{"formula": "BeZnSb₄", "sg": "No. 76", "xc": "r²SCAN", "volume per atom [Å³/atom]": 28.8}
{"formula": "kyanite-type Al₂GeO₅", "sg": "No. 2", "xc": "r²SCAN", "volume per atom [Å³/atom]": 9.7}
{"formula": "P4Se3", "sg": "P21/m", "xc": "r²SCAN+rVV10", "volume per atom [Å³/atom]": 26.7}
{"formula": "Cs₃Cu₅O₄", "sg": "No. 14", "measured": "volume = 23.04 Å³/atom (diffraction)", "xc": "r²SCAN+U", "volume per atom [Å³/atom]": 22.9}
{"formula": "Hg₃As₄O₈", "sg": "No. 14", "xc": "r²SCAN+rVV10", "volume per atom [Å³/atom]": 16.9}
{"formula": "Ta₃Be₂GaC", "sg": "No. 227", "xc": "GGA-PBEsol", "volume per atom [Å³/atom]": 12.9}
{"formula": "Zr2Nb5In", "sg": "P4/mmm", "xc": "r²SCAN", "volume per atom [Å³/atom]": 19.7}
{"formula": "Li₂Y₆N₇", "sg": "No. 166", "xc": "GGA-PBEsol", "volume per atom [Å³/atom]": 13.3}
{"formula": "ZrMoC₂", "sg": "No. 166", "xc": "r²SCAN", "volume per atom [Å³/atom]": 11.5}
{"formula": "KTa₂RuSe₃", "sg": "No. 11", "xc": "vdW-DF3-opt2", "volume per atom [Å³/atom]": 22.9}
{"formula": "ThNiPb", "sg": "F-43m", "xc": "r²SCAN", "volume per atom [Å³/atom]": 24.2}
{"formula": "As2Te2Se", "sg": "P21/c", "xc": "r²SCAN+rVV10", "volume per atom [Å³/atom]": 29.0}
{"formula": "TaNiIr", "sg": "No. 62", "xc": "r²SCAN", "volume per atom [Å³/atom]": 14.3}
{"formula": "K2NiO3", "sg": "Cmcm", "xc": "r²SCAN+U", "volume per atom [Å³/atom]": 17.6}
{"formula": "CsNaSn₂Sb₂", "sg": "No. 160", "xc": "r²SCAN+rVV10", "volume per atom [Å³/atom]": 36.0}
{"formula": "Mn₃FeGe₄", "sg": "No. 146", "xc": "r²SCAN", "volume per atom [Å³/atom]": 13.6}
{"formula": "Na₂ZnSiO₄", "sg": "No. 20", "measured": "Na2ZnSiO4 (Pc): volume = 12.51 Å³/atom (diffraction)", "xc": "r²SCAN", "volume per atom [Å³/atom]": 12.6}
{"formula": "SmPd₄Au₄", "sg": "No. 139", "xc": "r²SCAN", "volume per atom [Å³/atom]": 17.3}
{"formula": "ZrWRe₂N₆", "sg": "No. 63", "xc": "r²SCAN", "volume per atom [Å³/atom]": 11.4}
{"formula": "LiAl₂F₇", "sg": "No. 15", "xc": "r²SCAN", "volume per atom [Å³/atom]": 9.9}
{"formula": "ordered Cd₀.₇₅Zn₀.₂₅Se", "sg": "No. 215", "xc": "r²SCAN+rVV10", "volume per atom [Å³/atom]": 26.8}
{"formula": "CsTa3O8", "sg": "R-3c", "xc": "HSE", "volume per atom [Å³/atom]": 19.4}
{"formula": "Cs₃MnO₄", "sg": "No. 62", "xc": "r²SCAN+U", "volume per atom [Å³/atom]": 22.8}
{"formula": "Cs₂CuVTe₃S", "sg": "No. 29", "xc": "r²SCAN", "volume per atom [Å³/atom]": 38.2}
{"formula": "LiCaBr₃Cl₂", "sg": "No. 62", "xc": "r²SCAN", "volume per atom [Å³/atom]": 28.3}
{"formula": "ReOsAl", "sg": "No. 107", "xc": "r²SCAN", "volume per atom [Å³/atom]": 14.0}
{"formula": "LiCu₃Ge₂O₆", "sg": "No. 167", "xc": "r²SCAN", "volume per atom [Å³/atom]": 10.4}
{"formula": "ordered Na₀.₅Li₀.₅N", "sg": "No. 62", "xc": "r²SCAN", "volume per atom [Å³/atom]": 11.2}
{"formula": "MgHg₅S₆", "sg": "No. 5", "xc": "HSE", "volume per atom [Å³/atom]": 25.4}
{"formula": "Nb₂MoO₈", "sg": "No. 35", "case": "non-spin-polarized", "xc": "r²SCAN+rVV10", "volume per atom [Å³/atom]": 11.9}
{"formula": "Na₂ZnSnS₄", "sg": "No. 121", "xc": "r²SCAN", "volume per atom [Å³/atom]": 21.2}
{"formula": "Ni3Pd4", "sg": "C2/m", "xc": "r²SCAN", "volume per atom [Å³/atom]": 13.3}